Compound & Space group & System & Method & Cell volume per atom [Å³ per atom] & lab value \\
\hline
HfZrSnS$_6$ & Cm, monoclinic & -1% biaxial strain in the (001) plane & vdW-DF3-opt1 & 22.1 & - \\
InAl$_7$N$_5$As$_3$ & Pm, monoclinic & - & TM & 14.7 & - \\
Zr$_2$Ni$_2$Sn & Cmmm, orthorhombic & -0.75% biaxial strain in the (010) plane & r²SCAN+SOC & 17.4 & unstrained Zr2Ni2Sn (P4/mbm): volume = 17.05 Å³/atom (diffraction) \\
La2PdNiSb2 & P-6m2 & - & PBEsol & 23.8 & - \\
Li$_2$InI$_3$ & P-4m2, tetragonal & at 4 GPa & r2SCAN & 29.3 & - \\
CdY$_2$Ag & P4/mmm, tetragonal & +1.2% biaxial strain in the (001) plane & HISS & 25.8 & - \\
zinc-blende cadmium oxide & - & at 3 GPa & WC & 15.7 & CdO (Fm-3m) at ambient pressure: volume = 12.95 Å³/atom (diffraction) \\
spinel ZnIn2O4 & Fd-3m & - & r²SCAN+D4 & 12.6 & - \\
MgCd$_3$Zn$_3$S$_7$ & R3m, rhombohedral & - & PET-OMat-S (machine-learned potential) & 23.1 & - \\
GeSb$_2$Se$_2$Te$_2$ & R-3m, rhombohedral & +2% biaxial strain in the (10-10) plane & PBEsol & 26.8 & - \\
Fr2Se3 & Cmc21 & - & rMS-RPBEl & 47.8 & - \\
Pt$_3$Si & Pm-3m, cubic & - & SCAN & 14.1 & - \\
Ruddlesden-Popper K$_3$Zn$_2$F$_7$ & - & - & PET-MAD-S 1.6 (machine-learned potential) & 14.4 & volume = 14.54 Å³/atom (diffraction) \\
KAg$_3$SnSe$_4$ & P-43m, cubic & - & PBEsol+SOC & 30.7 & - \\
GeSi$_2$ & P3m1, trigonal & +1.2% uniaxial strain along [0001] & r2SCAN & 21.1 & - \\
In2Se & P-3m1 & -1.5% biaxial strain in the (11-20) plane & PBEsol & 25.7 & - \\
SrPt6B2 & P6/mmm & - & r2SCAN & 16.8 & - \\
ZrIrPtNi & Pmmm & - & rMS-RPBEl & 14.9 & - \\
Sc$_4$Si$_3$ & I-43d, cubic & - & r2SCAN & 19.6 & - \\
CsVSe$_2$ & C2/c, monoclinic & - & r2SCAN & 35.0 & - \\
SrMgPO$_4$F & C2/c, monoclinic & - & PBEsol & 12.2 & - \\
AuCu$_3$Zn$_4$ & P4/mmm, tetragonal & - & r²SCAN+SOC & 13.3 & - \\
ordered HgBr$_{1.5}$I$_{0.5}$ & Cm, monoclinic & at 0.5 GPa & r²SCAN+D3(BJ) & 32.9 & - \\
Bi3Sb2Te & P-3m1 & - & PBEsol & 31.6 & - \\